Within LDA, CuAlHfTiO$_6$ [R3] (remark: doubtful) is found to have an electron band mass of 4.65 m₀.

Within PET-MAD-S 1.6 (machine-learned potential), a (110) slab of YScInN$_3$ [I4mm] (9.3 Å thick film) is found to have a surface energy σ of 1.04 J m⁻².

Within PBE, a (11$\bar{2}$0) slab of Bh CoPt (6.7 Å thick film) is found to have a WF of 4.55 eV.

Within PBE+D3(BJ), a (111) slab of Mg$_3$Cd [Pm$\bar{3}$m] (12.7 Å thick film) is found to have a density of states N(E) averaged over approximately E$_F$ ± 0.2 eV of 0.465 states/eV per atom.

Within PBEsol, neutral carbon on the silicon site (CSi) (site 4 of 6) in Si$_2$GeC [P1] (calculated in a cell of 36 atoms) is found to have a maximum host-atom displacement Δr$_{max}$ of 0.430 angstrom.

Hafnium on the zirconium site (HfZr) in Co$_2$ZrSi$_2$ [I4/mmm] (1 in every 5 substituted) was studied in BLYP (remark: doubtful: it includes the strain energy of another functional's geometry), where its substitution energy E$_{sub}$ equals 0.32 eV.

A neutral vacancy on the zinc sublattice (VZn) (site 2 of 3) in Mg$_3$Zn$_3$S$_5$Se [P3m1] (relative to the pure elements, supercell of 48 atoms) was studied in PBEsol, where its formation enthalpy equals 4.28 eV.

Within PBEsol, a (110)-oriented film of TaNbC$_2$ (approx. thickness: 11 Å, orientation: {100} (parent cubic basis), substitution: Ti for outermost Nb) is found to have an average nearest-neighbor distance of 2.161 angstrom, a thickness between the outermost atoms of 8.948 angstrom and a nearest-neighbor distance between a substituted site and the rest of the film of 2.070 angstrom.

Within PBE, Ga2S3 [R-3c] is found to have a V/N of 18.7 Å^3/atom. In experiments on Ga2S3 (Cc), the volume is 21.34 Å³/atom (294 K, diffraction).

Within PBE, the (100) surface of PtNiAl2 [Pmn21] (8.3 Å film) is found to have a WF of 4.74 eV.

A (11$\bar{2}$0) slab of Sn$_2$SeTe [R$\bar{3}$m] (4.3 Å thick film) was studied in SevenNet-l3i5 (machine-learned potential), where its surface energy σ equals 0.14 J m⁻².

C substituting for N in AlN [Fm-3m] (1 in 27) was studied in LDA (remark: doubtful: the moment doesn't fit the electron count, so bands are partly filled on this k-mesh), where its net μ$_{spin}$ per cell equals 0.778 Bohr magnetons and its maximum local spin moment equals 0.150 Bohr magnetons.